First-principles data

With HSE06@PBE, we obtain for ordered In0.75Ga0.25P (space group Cm, no. 8) a calculated band gap of 1.3 eV. In experiments on In0.75Ga0.25P (P63mc), the band gap is 1.6 eV (nanostructure, 10 K, photoluminescence assigned to band-to-band emission).